1. Co3Ge2S2 [R-3m], +1.2% uniaxial strain along [0001]: PET-OMat-S (machine-learned potential) volume 14.0 Å³/atom
2. tetragonal ordered PbHf0.5Ti0.5O3 [#99], (100) plane strained biaxially by -0.75%: r2SCANh computed band gap 3.53 eV
3. hexagonal magnesium selenide [#186]: LDA computed band gap 2.55 eV; vs measured: MgSe (zincblende, F-43m): band gap = 4.0 eV
4. orthorhombic ordered Hf0.75Ti0.25O2 [#65]: PBE mean electron effective mass 1.46 m_e
5. hexagonal boron nitride [#194], NiAs-type starting geometry: GFN1-xTB (tight binding) volume 5.6 Å³/atom; vs measured: BN (F-43m): volume = 5.91 Å³/atom (diffraction)
6. Cs2MgH2F2 [I4/mmm], +3% uniaxial strain along [001], other dimensions held: LDA energy relative to the unstrained cell 1.998 meV/atom, uniaxial stress, positive in tension 1.099 GPa
7. trigonal AlScAs2 [#156], under 4 GPa: PBE lattice constant a 4.084 Å, lattice constant c 6.832 Å, density 3.732 g/cm³, mean distance to the nearest neighbour 2.477 Å
8. cubic tin dioxide [#205], (111) plane strained biaxially by -1%: PBEsol (remark: doubtful) hole mass (harmonic mean over directions) 2.530 m_e
9. tetragonal Pb2MnBa [#139]: MACE-MPA-0 (machine-learned potential) volume 33.7 Å³/atom
10. trigonal ordered W0.5Mo0.5N [#164], (0001) plane strained biaxially by +2.4%: PBE volume 10.5 Å³/atom
11. trigonal CoMnTl2Br6 [#164], (0001) plane strained biaxially by +2.25%: PBE net magnetic moment 0.79 μB/atom
12. rhombohedral GaY4Sb [#166]: LAK density of states within about 0.2 eV of the Fermi level 0.765 states/eV per atom
13. trigonal zirconia [#152]: PBEsol computed smallest direct gap 4.747 eV; vs measured: ZrO2 (monoclinic, P21/c): smallest direct gap = 5.3 eV (electron energy loss spectroscopy)
14. alpha-tin monoxide [#129], (001) plane strained biaxially by -3.6%: LDA density of states within about 0.2 eV of the Fermi level 0.075 states/eV per atom
15. hexagonal Sn4Ni8La3 [#186]: PBE lattice constant a 9.044 Å, lattice constant c 7.692 Å
16. tetragonal SnHfPb2O6 [#87], (100) plane strained biaxially by -1.6%: PBEsol lattice constant c 8.122 Å, density 10.08 g/cm³, mean distance to the nearest neighbour 2.157 Å, shortest distance from Pb to its first shell of neighbours 2.609 Å, longest distance from Pb to its first shell of neighbours 3.151 Å, strain normal to the (100) plane 1.476 %
17. trigonal ordered AlIn0.5Ga0.5O3 [#164], +2.25% strain along the [0001] axis, no transverse cell relaxation: PBE computed smallest direct gap 2.886 eV
18. tetragonal MgReSbBi [#139], under 2 GPa: PBEsol lattice constant a 4.266 Å, lattice constant c 19.02 Å, density 10.39 g/cm³, mean distance to the nearest neighbour 2.897 Å, shortest distance from Re to its first shell of neighbours 2.807 Å, longest distance from Re to its first shell of neighbours 3.016 Å
19. W3MoTe8 [P-6m2]: rVV10 volume 26.6 Å³/atom
20. tetragonal ZnMn3F8 [#111], +1.2% [001] uniaxial strain: PBEsol volume 11.6 Å³/atom
21. orthorhombic Al2NiPt [#31], (100) plane strained biaxially by +1%: PBE density of states within about 0.2 eV of the Fermi level 0.366 states/eV per atom, energy relative to the unstrained cell 1.471 meV/atom, mean in-plane stress, positive in tension 1.727 GPa
22. cubic VGe3 [#223], -0.75% [111] uniaxial strain: PBE net magnetic moment 0.39 μB/atom
23. CdNiCr3O8 [R-3m]: PBE+U lattice constant a 5.895 Å, lattice constant c 16.58 Å
24. orthorhombic Nb2WZrHfN5 [#44]: PBE formation energy -1.08 eV/atom
25. trigonal PbSi3C2Ge2 [#156]: r2SCAN density of states within about 0.2 eV of the Fermi level 0.100 states/eV per atom
26. monoclinic GeSi2C3 [#8]: PBEsol formation energy 0.62 eV/atom
27. NiCu [Pmmn], +1.5% biaxial strain in the (001) plane: MEAM (force field) energy relative to the unstrained cell 4.497 meV/atom, mean in-plane stress, positive in tension 4.099 GPa
28. trigonal ordered MgSe0.75Te0.25 [#156], +0.8% [1-100] uniaxial strain: PBEsol volume 27.9 Å³/atom
29. zinc-blende indium antimonide: LAK volume 37.7 Å³/atom; vs measured: volume = 33.85 Å³/atom (diffraction)
30. H2FeO2, atomically thin sheet, biaxial in-plane strain ε = +0.5%: PBEsol lowest optical phonon at the zone centre (negative if imaginary) 232.2 cm⁻¹
31. rhombohedral AlCr2SbSe6 [#146]: rSCAN mean electron effective mass 0.52 m_e
32. monoclinic Zn5CdO6 [#8], (100) plane strained biaxially by +0.8%: PET-MAD-S 1.6 (machine-learned potential) energy relative to the unstrained cell 0.831 meV/atom, mean in-plane stress, positive in tension 1.318 GPa